Computed values

| Crystal | Symmetry | Case | Method | Result | measured |
|---|---|---|---|---|---|
| orthorhombic Sr2CoO3 | #71 | fixed Ca2CoO3 cell | DFT (r2SCAN) | density of states within about 0.2 eV of the Fermi level 0.187 states/eV per atom; spin polarisation near the Fermi level -99.90 %; largest spin moment on one atom 0.908 μB | - |
| monoclinic MoVS4 | #10 | - | HSE06+D3(BJ) | volume 16.0 Å³ per atom | - |
| monoclinic Ba3LaO4 | #12 | (001) biaxial strain, ε_∥ = -4.5%, ε_⊥ = 0 | DFT-PBEsol | lowest optical phonon at the zone centre (negative if imaginary) 88.56 cm⁻¹ | - |
| tetragonal PtMn | #123 | uniaxial strain ε = -0.8% along [001] | DFT (r2SCAN) | volume 14.8 Å³ per atom | unstrained PtMn (P4/mmm): volume 14.66 Å³/atom (diffraction) |